crystal  symmetry  system  method  remark  result  observed
FePtNi2  Pmm2  +1.5% uniaxial strain along [100]  SevenNet-l3i5 (machine-learned potential)  -  cell volume per atom 12.5 Å^3/atom  -
monoclinic Cu4In3AlO8  P2/m, monoclinic  6 GPa  PBEsol  doubtful  direction-averaged hole mass m_h (harmonic mean) 1.419 mₑ  -
tetragonal LaYAl2O6  P4/mmm, tetragonal  -  PBEsol  doubtful  direction-averaged hole mass m_h (harmonic mean) 0.829 mₑ  -
Al2AsBi  P3m1  -  PET-OMat-S (machine-learned potential)  -  cell volume per atom 28.3 Å^3/atom  -
WMoS4  -  freestanding sheet, +3% in-plane uniaxial strain perpendicular to the shortest lattice vector  PBEsol  -  a 3.125 angstrom; b 5.609 angstrom; mean NN distance 2.395 angstrom; thickness d from the bottommost to the topmost atom 3.099 angstrom; minimum distance from S to its nearest neighbors 2.393 angstrom; d_max from S to its first coordination shell 2.425 angstrom  -
wurtzite SiGe  -  under uniaxial strain of +1.2% in the [11-20] direction  Tersoff (force field)  without LO-TO splitting  highest optical phonon frequency at Γ 445 cm^-1  Si0.5Ge0.5 (diamond-type random alloy, Fd-3m): highest zone-centre phonon 490 cm⁻¹ (film, 300 K, Raman scattering)
rhombohedral WSSe  R3m, rhombohedral  -  LDA  -  cell volume per atom 18.3 Å^3/atom  -
tetragonal CsPbBr2Cl  P4/mmm, tetragonal  (100) biaxial strain, ε = -1.6%  PBEsol  -  cell volume per atom 37.9 Å^3/atom  -
InB6N7  Fmm2  -  r2SCAN+D3(BJ)  -  cell volume per atom 9.8 Å^3/atom  -
NbReS4  -  sheet, +1.6% biaxial strain in its plane  HSE06@PBE  -  ionization energy 5.84 eV  -
rhombohedral GeSi4C5  R3m, rhombohedral  -  GFN1-xTB (tight binding)  -  cell volume per atom 11.5 Å^3/atom  -
orthorhombic W2ReO9  Cmmm, orthorhombic  -  LDA  without LO-TO splitting  highest optical phonon frequency at Γ 1007 cm^-1  -
4H-GeC  P63mc  started as P63mc  PBEsol  -  computed E_g^dir 3.088 eV  -
hexagonal WS2 (tungsten disulfide)  P63/mmc, hexagonal  (0001) biaxial strain, ε = +3%  PBE+D3(BJ)  without LO-TO splitting  highest optical phonon frequency at Γ 423 cm^-1  unstrained WS2 (P63/mmc): highest zone-centre phonon 438.3 cm⁻¹ (powder, 300 K, infrared reflectance)
tetragonal Pb2HfSnO6  P4/mmm, tetragonal  -  r2SCAN+rVV10  doubtful  direction-averaged hole mass m_h (harmonic mean) 1.621 mₑ  -
tetragonal Sc2AlN3  I4/mmm, tetragonal  -  r2SCAN0  -  computed band-gap energy 2.40 eV  -